First-principles data

Within PBE+D3(BJ), rhombohedral Ga6AlN3As4 [No. 160] ((0001) biaxial strain, ε∥ = +2%, ε⊥ = 0) is found to have an energy relative to the unstrained cell of 8.388 meV/atom and a mean in-plane stress, positive in tension of 3.551 GPa. orthorhombic cesium iron selenide CsFe2Se3 [No. 63] was studied in GGA-PBE (remark: not the ground state), where its spin polarisation near the Fermi level equals 29.41 % and its largest spin moment on one atom equals 2.605 μB. Experiment gives CsFe2Se3 (Cmcm) an ordered moment of 1.77 μB (for Fe, 3 K, neutron powder diffraction). Within GGA-PBE, monoclinic Y2GeSiO7 [No. 8] is found to have a volume of 13.9 Å³ per atom. Within rev-vdW-DF2, trigonal tin tungsten molybdenum selenide SnWMoSe6 [No. 156] is found to have a formation energy of -0.26 eV per atom. orthorhombic ordered Hf0.5Ti0.5O2 [No. 65] was studied in HSE, where its theoretical smallest direct gap equals 3.866 eV. Within PET-OMAD-S (machine-learned potential), α-V2O5 [Pmmn] is found to have a bulk modulus of 49 GPa. Measurements on it find a bulk modulus of 50 GPa. Within GGA-PBE, trigonal indium gallium aluminum phosphide InGaAlP3 [No. 156] is found to have a hole mass (harmonic mean over directions) of 0.251 m_e. trigonal ordered AlSe0.25S0.75 [No. 164] (0% unlike-species pairs, P-3m1 ordering) was studied in MACE-MPA-0 (machine-learned potential) (remark: doubtful: it includes the strain energy of another functional's geometry), where its formation energy equals -0.79 eV per atom. Within GGA-PBE, ScGaMgO4 [R3m] is found to have a theoretical smallest direct gap of 3.033 eV. tetragonal tungsten cobalt silicide WCoSi4 [No. 123] was studied in r²SCAN, where its volume equals 13.9 Å³ per atom. Within rigid-ion Morse (force field), MgZnO2 [P3m1] (P3m1 order with 38% unlike pairs) is found to have a volume of 11.8 Å³ per atom. HfGe3O8 [C2/m] was studied in GGA-PBEsol, where its density equals 7.151 g/cm³, its mean distance to the nearest neighbour equals 1.913 Å, its lattice constant a equals 8.986 Å, its lattice constant b equals 5.986 Å, its lattice constant c equals 4.529 Å and its β of the conventional cell equals 91.03 °. Within r²SCAN, hexagonal LaRu3Pb2 intermetallic [No. 191] is found to have a density of states within about 0.2 eV of the Fermi level of 0.849 states/eV per atom, a spin polarisation near the Fermi level of -31.53 % and a largest spin moment on one atom of 0.589 μB. Within PBE0, orthorhombic Al2Se2ClBr [No. 25] ((001) biaxial strain, ε∥ = +2.4%, ε⊥ = 0) is found to have a theoretical band gap of 3.00 eV. Within r²SCAN, orthorhombic ordered Sn0.375Si0.625 [No. 35] is found to have a density of 4.105 g/cm³, a mean distance to the nearest neighbour of 2.479 Å, a lattice constant a of 8.218 Å, a lattice constant b of 8.295 Å, a lattice constant c of 5.893 Å and a mean distance from the Sn site to its 4 nearest neighbours of 2.631 Å. Within GGA-PBE, PbTiN2 [R-3m] (on the lattice of GeTiN2) is found to have a theoretical band gap of 0.00 eV.